Calculations on Cd5SSe3Te in R3m (at 2 GPa) with PET-OMAD-S (machine-learned potential) (remark: without LO-TO splitting) yield a top optical phonon of 290 cm-1.

Calculations on CdZn4Se4Te in Imm2 (at 1 GPa) with PBEsol (remark: without LO-TO splitting) yield a top optical phonon of 231 cm-1.

With HSE06, we obtain for RbTaF6 (rubidium hexafluorotantalate) in Fm-3m (remark: without LO-TO splitting) a top optical phonon of 704 cm-1.

As measured, unstrained NbAs2 (monoclinic, C2/m) has a highest zone-centre phonon of 300 cm⁻¹ (single crystal, 10 K, polarized Raman scattering). Calculations on NbAs2 in C2/m (+0.5% biaxial strain in the (001) plane) with r²SCAN (remark: without LO-TO splitting) yield a top optical phonon of 286 cm-1.